According to LDA, CsBaP (P4/nmm) has a volume of 38.5 Å³ per atom. As measured, unstrained MnB (Pnma) has a volume of 8.58 Å³/atom (diffraction). At the r2SCAN level, FeB-type MnB (+0.75% equibiaxial strain in (010)) shows a volume of 8.4 Å³ per atom.